Calculated properties

crystal  symmetry  case  experiment  method  V/N [Å³ per atom]
Li5SbO5  C2/m  uniaxially strained by +1.5% along [001]  unstrained Li5SbO5 (C2/m): volume 9.64 Å³/atom (diffraction)  DFT (PBE)  10
Pb2HfTiO6 (lead hafnium titanium oxide)  P4/mmm  at 20 GPa  -  DFT (PBEsol)  12
CoIr3Si4  Pm  -  -  MACE-MPA-0 (machine-learned potential)  14
ordered Ta0.5Nb0.5P  Imm2  uniaxially strained by +1% along [010]  -  DFT (PBEsol)  16
YPt3B  Pm-3m  -  -  SCAN  16
Li-Pd-Al compound LiPdAl2  Fm-3m  -  volume 13.81 Å³/atom (diffraction)  rSCAN  14
RuBiO3 (ruthenium bismuth oxide)  Pm-3m  -  -  DFT (LDA)  12
MgCd2ZnS4 (magnesium cadmium zinc sulfide)  Pmmm  at 9 GPa  -  SevenNet-0 (machine-learned potential)  17
V-Co compound V13Co3  P4/mmm  -  -  DFT (LDA)  12
ordered Ge0.5Si0.5O2  Cc  under biaxial strain of +1.6% in the (001) plane  -  MACE-MPA-0 (machine-learned potential)  17
NaO (sodium oxide)  P42/mmc  -  NaO (P-62m): volume 12.40 Å³/atom (diffraction)  AM05  17
NbCrCSi  R3m  at 6 GPa  -  DFT (PBE)  12
W-Ru compound WRu  R-3m  -  -  DFT (r2SCAN)  15
Sn2Ge5Si5  P3m1  uniaxially strained by +1% along [11-20]  -  DFT (LDA)  23
Ba3ZrHf2O9 (barium zirconium hafnium oxide)  Cmmm  -  -  LDA+U  14
L12 AuCu3  Pm-3m  uniaxially strained by +1% along [001]  unstrained AuCu3 (Pm-3m): volume 13.08 Å³/atom (diffraction)  EAM (force field)  13
KNaH4N2  Pm  -  -  DFT (r2SCAN)  12
Al2PAs  R3m  -1.5% uniaxial strain along [11-20]  -  DFT (PBE)  22
SnGe2O6  C222  -  -  MACE-MPA-0 (machine-learned potential)  19
Zr2FeBiTe2  P-4m2  -  -  MACE-MPA-0 (machine-learned potential)  23
PdNi3Si4  Pm  -  -  PET-OMat-S (machine-learned potential)  13
KNO3  R32  -  KNO3 (R3m): volume 15.92 Å³/atom (diffraction)  DFT (PBE)  18
Ba3Si6N4O9  P3  -  -  SevenNet-l3i5 (machine-learned potential)  15
SrSbNO2  I4/mcm  -  -  MACE-MPA-0 (machine-learned potential)  14